{"compound": "Sb3Te3O", "space_group": "P63/m, no. 176", "method": "r²SCAN", "calculated E_gap [eV]": 0.00}
{"compound": "A15 Nb3Si", "space_group": "Pm-3n", "system": "+2.4% uniaxial strain along [001]", "method": "HSE06", "calculated E_gap [eV]": 0.00, "observed": "unstrained Nb3Si (Pm-3n): band gap 0 eV (a metal, no gap)"}
{"compound": "BaSrO4", "space_group": "C2/m", "method": "evGW@r2SCAN", "calculated E_gap [eV]": 6.34}
{"compound": "calcium squarate", "space_group": "I41/amd, no. 141", "system": "uniaxial strain ∥ [100]: -0.8%", "method": "HSE06", "calculated E_gap [eV]": 5.50}
{"compound": "WFeO4Cl", "space_group": "Pmmn, no. 59", "system": "90-degree spiral spin configuration", "method": "LDA", "calculated E_gap [eV]": 0.34}
{"compound": "Fe5SbAs3", "space_group": "Imm2, no. 44", "method": "PBEsol+DMFT", "calculated E_gap [eV]": 0.00}
{"compound": "GaIn3Au2Ag10", "space_group": "Pmmm, no. 47", "method": "r²SCAN", "calculated E_gap [eV]": 0.00}
{"compound": "Ir3Fe2", "space_group": "C2/m, no. 12", "system": "120-degree spiral spin configuration", "method": "r²SCAN", "calculated E_gap [eV]": 0.00}
{"compound": "Al7Ni2Co3Pt2", "space_group": "P2/m, no. 10", "method": "PBEsol+SOC", "calculated E_gap [eV]": 0.00}
{"compound": "BiIn3Te4", "space_group": "I4/mmm, no. 139", "method": "r²SCAN", "calculated E_gap [eV]": 0.00}
{"compound": "PbWSSe3", "space_group": "Pm", "method": "r2SCAN+rVV10", "calculated E_gap [eV]": 0.00}
{"compound": "CoIrNb", "space_group": "P63/mmc, no. 194", "method": "HSE12", "calculated E_gap [eV]": 0.00}
{"compound": "Hf7Te", "space_group": "Fm-3m", "method": "AM05", "calculated E_gap [eV]": 0.00}
{"compound": "Ti5MoCu4", "space_group": "P4/mmm", "method": "r²SCAN", "calculated E_gap [eV]": 0.00}
{"compound": "Pd12In2AlGa", "space_group": "I4/mmm", "system": "on the lattice of Ni12In2AlGa", "method": "PBEsol", "calculated E_gap [eV]": 0.00}
{"compound": "PdSrBr6", "space_group": "R-3, no. 148", "system": "uniaxial strain ∥ [1-100]: -1%", "method": "HSE06", "calculated E_gap [eV]": 1.85}